We ran PBE on the (10-10) surface of wurtzite CdS (P63mc) (10.9 Å film) and found that its average nearest-neighbor distance is 2.509 Å, its slab thickness between the outermost nuclei is 8.895 Å and its minimum interatomic distance is 2.438 Å.
We ran vdW-DF-cx on Zn substituting for Ge in WGeSi (I4mm) (1 in 9) and found that its density of states within about 0.4 eV of the Fermi energy is 0.241 states/eV per atom.
We ran PET-OMat-S+D3(BJ) (machine-learned potential) on P substituting for S (site 5 of 5) in Hf3S5Se (P3m1) (1 in 20) and found that its ΔE_sub is 2.73 eV.
When the (100) surface of ZrTiO4 (Pmn21) (7.8 Å film) is calculated with PBEsol, the conduction band minimum below the vacuum level is 3.50 eV.
When neutral v(Te) in 1T-TiTe2 (P-3m1, trigonal) (periodic cell with 27 atoms) is calculated with rev-vdW-DF2, the density of states within about 0.4 eV of the Fermi energy is 0.651 states/eV per atom.
We ran HSEsol on the (001) surface of SnOS (P213) (11.5 Å film) and found that its theoretical E_g^dir is 1.994 eV.
We ran LDA on a two-dimensional crystal of yellow TlI (1-layer slab) and found that its formation energy is -0.81 eV/atom.
We ran r2SCAN on the (101) surface of tetragonal YBa2Cu3O6 (P4/mmm) (3.7 Å film) and found that its WF is 3.73 eV.
When Pb substituting for Al (next to 3 As and 1 Sb) in GaAl4As3Sb2 (Cm) (1 in 12) is calculated with r2SCAN, the ΔE_sub is 1.74 eV.
When the (010) surface of ZrS2 (P21/c) (12.7 Å film) is calculated with PBE0@PBE, the ionization potential is 4.96 eV. Experiment gives ZrS2 (P-3m1) an ionisation energy of 6.9 eV (single crystal, (001) face, photoemission threshold).
When the (100) facet of tetragonal NiZnAl4 (I422, tetragonal) (12.1 Å thick film) is calculated with LDA (remark: doubtful: it includes the strain energy of another functional's geometry), the surface energy σ is 1.36 J m-2.
We ran PBEsol+D3(BJ) on a two-dimensional crystal of monoclinic ordered Mg0.5Zn0.5Cl2 (P2/m, monoclinic) (1-layer slab) (remark: doubtful) and found that its reciprocal of the direction-averaged inverse hole effective mass is 1.127 m0.